Computed values

hexagonal niobium tungsten sulfide (NbWS4) in P-6m2; rVV10; formation energy from the elements -1.02 eV atom⁻¹
monoclinic PdCo3GeSi3 in Pm; PBE (remark: doubtful: it includes the strain energy of another functional's geometry); formation energy from the elements -0.44 eV atom⁻¹
AlInGa2O6 in R3; r2SCAN (remark: doubtful: it includes the strain energy of another functional's geometry); formation energy from the elements -2.32 eV atom⁻¹
NbWSe2Te2 in P3m1; PBE+D3(BJ); formation energy from the elements -0.46 eV atom⁻¹
orthorhombic Ru-Ir compound Ru3Ir in Pmm2; MACE-MPA-0 (machine-learned potential); formation energy from the elements -0.04 eV atom⁻¹
monoclinic ordered Sn0.125Si0.875 in Pm; LDA (remark: doubtful: it includes the strain energy of another functional's geometry); formation energy from the elements 0.07 eV atom⁻¹
V2CoIrSi8 in R3m; PET-OMat-S (machine-learned potential); formation energy from the elements -0.28 eV atom⁻¹
rhombohedral zirconium aluminum carbide (Zr5Al2C3) in R-3m; PET-MAD-S 1.6 (machine-learned potential); formation energy from the elements -0.84 eV atom⁻¹
tetragonal Cd-Al compound CdAl7 in P4/mmm; PET-OMat-S (machine-learned potential); formation energy from the elements 0.07 eV atom⁻¹
tetragonal Co-Ni-Al compound CoNiAl2 in P4/mmm; MACE-MPA-0 (machine-learned potential); formation energy from the elements -0.63 eV atom⁻¹
cubic NiSi (nickel monosilicide) in F-43m; PBEsol; formation energy from the elements 0.25 eV atom⁻¹; vs lab value: NiSi (Pnma): formation enthalpy = -86.3 kJ/mol
orthorhombic SiGeN2F2 in Cmmm; SevenNet-l3i5 (machine-learned potential) (remark: doubtful: it includes the strain energy of another functional's geometry); formation energy from the elements -1.10 eV atom⁻¹
AlTaO4 in C2/m; PBE (remark: doubtful: it includes the strain energy of another functional's geometry); formation energy from the elements -2.89 eV atom⁻¹
rhombohedral Mg2SnGeO6 in R3; revTPSS (remark: doubtful: it includes the strain energy of another functional's geometry); formation energy from the elements -2.17 eV atom⁻¹
NaTaO3 in Amm2; SevenNet-l3i5 (machine-learned potential); formation energy from the elements -2.64 eV atom⁻¹; vs lab value: NaTaO3 (orthorhombic perovskite, Pnma): formation enthalpy = -2.856 eV/atom (powder, 298 K, oxide melt solution calorimetry with thermochemical cycle)
monoclinic europium zinc aluminum phosphide (EuZnAlP2) in P2_1/m; PBE; formation energy from the elements -0.71 eV atom⁻¹
tetragonal Mn-Fe-Pt-Ni compound MnFePt3Ni3 in P-4m2; MACE-MPA-0 (machine-learned potential); formation energy from the elements -0.25 eV atom⁻¹
orthorhombic titanium tungsten molybdenum sulfide (TiW2MoS8) in Pmm2; LAK (remark: doubtful: it includes the strain energy of another functional's geometry); formation energy from the elements -0.94 eV atom⁻¹
LiCu3Cr2F12 in Cmmm; PBE+U; formation energy from the elements -2.45 eV atom⁻¹
cubic tantalum cobalt germanide (Ta4Co7Ge6) in Im-3m; PBE; formation energy from the elements -0.28 eV atom⁻¹
trigonal Mg2Cd2Se3Te in P3m1; SevenNet-0 (machine-learned potential); formation energy from the elements -0.86 eV atom⁻¹
CdZnS2 in P3m1, P3m1 order with 38% unlike pairs; PBEsol (remark: doubtful: it includes the strain energy of another functional's geometry); formation energy from the elements -0.68 eV atom⁻¹
trigonal ordered MoSe0.25Te1.75 in P3m1; LDA; formation energy from the elements -0.27 eV atom⁻¹
MnP-type PdSi in Pnma; revTPSS (remark: doubtful: it includes the strain energy of another functional's geometry); formation energy from the elements -0.59 eV atom⁻¹; vs lab value: formation enthalpy = -54 kJ/mol